Simulation summary

Formula	Space group	System	Method	Remark	Result	experimental value
PtCu	No. 26	Pd-for-Pt substitution (Pd_Pt) (next to 9 Cu and 3 Pt), 1 in 12	DFT-HSE06	-	density of electronic states g(E) within roughly 0.4 eV on either side of the Fermi level 0.441 states/eV per atom	-
B20 PdAl	-	Co-for-Al substitution (Co_Al), 1 in 16	DFT-PBEsol	-	substitutional energy 2.59 eV	-
Mg5VO6	C2/m	(010) surface, 13.4 Å film	LDA+U	doubtful: it includes the strain energy of another functional's geometry	specific surface energy 2.71 J/m²	-
Ba4As2ClI	P2/m	neutral Cl vacancy, 32-atom cell, from the pure elements	MACE-MPA-0 (machine-learned potential)	-	energy of formation 4.30 eV	-
HfTiC2	Pmmn	-	PET-OMAD-S (machine-learned potential)	without LO-TO splitting	maximum zone-center phonon frequency (no LO-TO splitting) 684 cm⁻¹	-
W2B	I4/mcm	O substituting for B, 12.5% O	DFT-r2SCAN	-	density of electronic states g(E) within roughly 0.4 eV on either side of the Fermi level 0.579 states/eV per atom	-
RbLiMoO4	No. 9	-	DD-PBE0	-	calculated maximum bandgap in the neighbourhood of the Fermi energy 8.295 eV; calculated energy of the lowest unoccupied state relative to the highest occupied state 8.295 eV	-
SrYCuSe3	No. 63	Pd-for-Cu substitution (Pd_Cu), 25% Pd	DFT-HSE06	-	calculated maximum bandgap in the neighbourhood of the Fermi energy 1.627 eV; calculated energy of the lowest unoccupied state relative to the highest occupied state 0.000 eV	-
TiCr2	No. 227	Mn-for-Cr substitution (Mn_Cr), 1 in 16	r2SCAN+rVV10	-	density of electronic states g(E) within roughly 0.4 eV on either side of the Fermi level 0.578 states/eV per atom	-
Fe3As	P63/mmc	(0001) surface, 6.3 Å film	DFT-r2SCAN	doubtful	density of electronic states g(E) within roughly 0.2 eV on either side of the Fermi level 0.594 states/eV per atom	-
CsHg2TlTe2Se2	No. 5	-	DFT-PBEsol	doubtful: two programs disagree under PBEsol	directionally averaged hole effective mass (harmonic mean) 0.825 m_e	-
Y2Au3Al4Sn	No. 115	-	DFT-r2SCAN	-	density of electronic states g(E) within roughly 0.4 eV on either side of the Fermi level 0.289 states/eV per atom	-
Sr2Sb2O7	No. 63	-	MACE-MPA-0 (machine-learned potential)	-	heat of formation -2.19 eV/atom	-
baddeleyite (ZrO2)	-	Ce-for-Zr substitution (Ce_Zr), 1 in 8	DFT-HSE06	-	calculated maximum bandgap in the neighbourhood of the Fermi energy 4.043 eV; calculated energy of the lowest unoccupied state relative to the highest occupied state 4.043 eV	undoped ZrO2 (P21/c): band gap = 5.5 eV
SrPO3F	P21/c	(001) surface, 10.3 Å film	DFT-PBEsol	-	IP 6.88 eV	-
Ti5In4Al	No. 123	(110) facet, 8.3 Å film	DFT-r2SCAN	-	density of electronic states g(E) within roughly 0.2 eV on either side of the Fermi level 1.092 states/eV per atom	-